DFT results

1. Au1 Cu1 Sr2 (P21/m): vdW-DF cell volume per atom 31 Å³/atom
2. CeRhPb (P-62m): PET-OMat-S (machine-learned potential) cell volume per atom 23 Å³/atom
3. In2 Sc1 Se4 (R-3m): DFT (LDA) cell volume per atom 26 Å³/atom
4. Al4 Hf1 Ti2 (I4/mmm): DFT-PBEsol cell volume per atom 17 Å³/atom
5. Li2ZrO3 (lithium zirconate) (Cmmm): DFT (LDA) cell volume per atom 10 Å³/atom
6. As1 Rh1 V1 (Pnma): DFT-PBEsol cell volume per atom 14 Å³/atom
7. Al2 In3 P5 (C2/m): PET-MAD-S 1.6 (machine-learned potential) cell volume per atom 19 Å³/atom
8. Au1 V5 (P2/m): HISS+SOC cell volume per atom 14 Å³/atom
9. In1 Mg8 Pd2 Pt4 Zn1 (P2/m): DFT-PBEsol cell volume per atom 16 Å³/atom
10. 2H-cadmium iodide (P-3m1): rev-vdW-DF2 cell volume per atom 36 Å³/atom; vs experimental value: CdI2 (P3m1): volume = 35.47 Å³/atom (diffraction)
11. Hg1 Mg1 Te4 Zn2 (P3m1): DFT-PBEsol cell volume per atom 31 Å³/atom
12. Cd1 Pb2 Se1 Te2 (P3m1): DFT-HSE06 cell volume per atom 30 Å³/atom
13. In1 Pt1 Sr1 (Pnma): MACE-MPA-0 (machine-learned potential) cell volume per atom 25 Å³/atom
14. Al4 Co10 Ni1 Pt1 (Imm2): SevenNet-l3i5 (machine-learned potential) cell volume per atom 12 Å³/atom
15. Au3 Ba2 O6 Sr1 (C2/m): MACE-MPA-0 (machine-learned potential) cell volume per atom 23 Å³/atom
16. orthorhombic yttrium nickelate: CHGNet 0.3.0 (machine-learned potential) cell volume per atom 11 Å³/atom
17. Ag2 Al1 Hg1 Sc4 (C2/m): PET-MAD-S 1.6 (machine-learned potential) cell volume per atom 20 Å³/atom
18. Ba1 Co1 O8 Sr3 Ti1 (Amm2): DFT-PBEsol cell volume per atom 13 Å³/atom
19. Ge1 Mg2 O8 Zn4 (I4/mmm): MACE-MPA-0 (machine-learned potential) cell volume per atom 11 Å³/atom
20. rock-salt lead selenide: DFT-r2SCAN cell volume per atom 29 Å³/atom; vs experimental value: volume = 28.71 Å³/atom (diffraction)
21. Al2 Nb1 Rh1 (P4/mmm): DFT-r2SCAN cell volume per atom 15 Å³/atom
22. In5 O9 Y1 (Cm): DFT-r2SCAN cell volume per atom 13 Å³/atom
23. Ba1 Bi2 Hg1 Sr1 (Cmc21): PET-OMat-S+D3(BJ) (machine-learned potential) cell volume per atom 36 Å³/atom
24. Ag2 Sr2 Zn1 (C2/m): DFT-PBEsol cell volume per atom 26 Å³/atom